Simulation summary

With PBE, we obtain for Co4Cd8C (Fd-3m) an atomic volume of 16.9 A^3/atom. With PBEsol, we obtain for ZrSiO4 (Ima2) a calculated density of 2.001 g/cc, a mean NN distance of 1.728 angstrom, a lattice parameter a of 5.554 angstrom, a unit-cell parameter b of 10.14 angstrom, a c-axis length of 10.81 angstrom and a mean Zr-site bond distance (CN = 4) of 1.942 angstrom. Experimentally, ZrSiO4 (zircon, I41/amd) has a density of 4.68 g/cm³ (theoretical density). Calculations on In1 N3 Y2 (#164) (+1% uniaxial strain along [0001]) with LDA yield an E<sub>strained</sub> − E<sub>unstrained</sub> of 1.171 meV/atom and a tension-positive uniaxial stress of 2.950 GPa. With PBE, we obtain for Pt1 Si1 Ti1 (#62) (-0.8% biaxial strain in the (001) plane) an E<sub>strained</sub> − E<sub>unstrained</sub> of 1.994 meV/atom and a ⟨σ<sub>∥</sub>⟩ (tension positive) of -2.699 GPa. With PBE, we obtain for Bi1 In1 Pd2 Sb2 (#160) a calculated density of 8.813 g/cc, a mean NN distance of 2.824 angstrom, a lattice parameter a of 4.669 angstrom, a c-axis length of 23.36 angstrom and a mean distance between the Pd site and its first-shell neighbors of 2.864 angstrom. Calculations on C15 CaAl<sub>2</sub> (at 1 GPa) with LAK yield an atomic volume of 20.8 A^3/atom. Experiment gives CaAl2 (Fd-3m) at ambient pressure a volume of 21.49 Å³/atom (diffraction). With PBE+U, we obtain for Gd2 Ge5 Ru3 (#72) a lattice parameter a of 9.931 angstrom, a unit-cell parameter b of 12.53 angstrom and a c-axis length of 5.814 angstrom. Calculations on hexagonal Li<sub>3</sub>Sb with PBEsol yield an atomic volume of 19.4 A^3/atom. In the lab, it shows a volume of 19.88 Å³/atom (diffraction). With PBE+U, we obtain for Sr2CoSn2O7 (P-421m) an E<sub>f</sub> of -2.27 eV per atom. With PBE+D3(BJ), we obtain for O4 Sn3 Zn1 (#99) an E<sub>f</sub> of -1.26 eV per atom. With PBE, we obtain for Ag3 Cu3 Sn2 (#99) (at 5 GPa) a density of states N(E) averaged over approximately E<sub>F</sub> ± 0.2 eV of 0.294 states/eV per atom. Calculations on 1T-HfS2 (P-3m1) (-1% uniaxial strain along [1-100]) with PBE+D3(BJ) yield a static dielectric constant κ of 30.7. In experiments on unstrained HfS2 (P-3m1), the static permittivity is 23.1 (in the basal plane, infrared reflectivity). Calculations on WMo3N4 (P-3m1) (-2% biaxial strain in the (0001) plane) with PBEsol yield a density of states N(E) averaged over approximately E<sub>F</sub> ± 0.2 eV of 0.365 states/eV per atom, an E<sub>strained</sub> − E<sub>unstrained</sub> of 19.45 meV/atom and a ⟨σ<sub>∥</sub>⟩ (tension positive) of -16.39 GPa. With revPBE, we obtain for half-Heusler TiCoSb (#216) (-2% biaxial strain in the (111) plane) (remark: doubtful) a ⟨σ<sub>∥</sub>⟩ (tension positive) of -4.997 GPa. With LDA, we obtain for O4 Si1 Sn1 (#186) an electron effective mass of 0.50 m_0. With LDA, we obtain for Al1 In3 O6 (#148) (remark: doubtful) a hole effective mass m<sub>h</sub>* harmonically averaged over directions of 1.343 m_0. With MACE-MPA-0 (machine-learned potential), we obtain for Al2CoCu (P4/mmm) (remark: without LO-TO splitting) a highest optical phonon frequency at Γ of 346 cm⁻¹. With PBE, we obtain for C1 Hf2 N3 Ti2 (#160) (+2% biaxial strain in the (0001) plane) a density of states N(E) averaged over approximately E<sub>F</sub> ± 0.2 eV of 0.387 states/eV per atom, an E<sub>strained</sub> − E<sub>unstrained</sub> of 13.56 meV/atom and a ⟨σ<sub>∥</sub>⟩ (tension positive) of 9.898 GPa. With GLLB-SC, we obtain for α-PbO2-type SnO<sub>2</sub> a calculated electronic band gap of 3.42 eV. Measurements on SnO2 (Pbcn) find a band gap of 3.74 eV (film, optical transmission). Calculations on MoRe6Co (P-6m2) (+3% biaxial strain in the (11-20) plane) with PBEsol yield an atomic volume of 14.6 A^3/atom. With PBEsol, we obtain for C3 Ge1 O8 (#5) an E<sub>f</sub> of -1.13 eV per atom. With PBEsol, we obtain for KLaRu2O6 (P4/mmm) a lattice parameter a of 3.950 angstrom, a c-axis length of 7.640 angstrom, a calculated density of 6.635 g/cc, a mean NN distance of 2.091 angstrom, a minimum first-shell coordination distance d<sub>min</sub> of K of 2.793 angstrom and a longest K–X distance (X = first-shell neighbor) of 2.906 angstrom. Calculations on Al2 Ir1 Mn1 (#123) with PBEsol yield a density of states N(E) averaged over approximately E<sub>F</sub> ± 0.2 eV of 0.517 states/eV per atom, an average band velocity magnitude at E<sub>F</sub> of 4.159 10⁵ m/s, a spin polarisation of the electronic states near the Fermi level of -69.30 %, a polycrystalline shear modulus in the Voigt-Reuss-Hill approximation of 111.7 GPa, a Young's modulus (Voigt–Reuss–Hill average) of 283.4 GPa and an elastic tensor component C<sub>11</sub> of 378.0 GPa. With PBEsol, we obtain for SrZrZn4Sb4 (P2/m) a lattice parameter a of 6.903 angstrom, a unit-cell parameter b of 4.499 angstrom, a c-axis length of 7.781 angstrom, a calculated density of 6.374 g/cc, a mean NN distance of 2.735 angstrom and a ∠(a, c) of the conventional cell of 90.81 degrees. Calculations on Ga1 N4 Sc3 (#25) (at 2 GPa) with HSE06 yield a calculated smallest valence-to-conduction band gap at the same k-point of 2.400 eV. With PBE, we obtain for PbSnZr2O6 (P4/mmm) an E<sub>f</sub> of -2.46 eV per atom. Calculations on Ge1 O8 Si2 Sn1 (#5) (-2% biaxial strain in the (010) plane) with r2SCAN yield a calculated smallest valence-to-conduction band gap at the same k-point of 4.101 eV. Calculations on Hf1 S4 Ti1 (#164) (+2% biaxial strain in the (0001) plane, other dimensions held) with PET-OMat-S+D3(BJ) (machine-learned potential) yield a softest optical mode frequency at q = 0 (negative if unstable) of -55.42 cm⁻¹. With HSE06@PBE, we obtain for a nanosheet of In2 S1 Se1 (+2.4% biaxial strain in its plane) a calculated smallest valence-to-conduction band gap at the same k-point of 2.000 eV. With PBEsol, we obtain for cubic RbPbBr<sub>3</sub> (on the lattice of CsPbBr3) a hole effective mass m<sub>h</sub>* harmonically averaged over directions of 0.131 m_0. With PBEsol, we obtain for SrCa6Pb (P4/mmm) an E<sub>f</sub> of -0.16 eV per atom. With LDA, we obtain for Al1 As1 B1 N1 (#187) (+1% biaxial strain in the (0001) plane) an electron effective mass of 0.25 m_0.